chromium monogermanide (#198) was studied in r²SCAN, where its formation energy equals 0.06 eV per atom.

molybdenum sulfide selenide (#164) was studied in r2SCAN+rVV10, where its density equals 5.87 g/cm³, its energy above competing phases equals 16 meV/atom and its cohesive energy equals 4.78 eV/atom.

CuTaO3 (#167) was studied in r2SCAN+U, where its density equals 8.78 g/cm³ and its energy above competing phases equals 47 meV/atom.

Within r²SCAN, the (20-1) surface of ZrFe5Si3 (P21/m) is found to have a surface energy of 2.20 J/m².

Within r²SCAN, the (11-2) surface of MnFe2Ga3 (C2/m) is found to have a surface energy of 1.23 J/m².

β-potassium silanide (#62) was studied in r²SCAN, where its formation energy equals -0.19 eV per atom.

PbTh2N2 (#139) was studied in r²SCAN, where its formation energy equals -1.56 eV per atom.

Experimentally, BaSe3 (P-421m) has a smallest direct gap of 1.7 eV (powder, optical absorption edge). Within G₀W₀@HSE06, barium triselenide (#113) is found to have a least direct gap by G0W0 from HSE06 of 2.57 eV and an excess of the least direct gap over the band gap by G0W0 from HSE06 of 0.09 eV.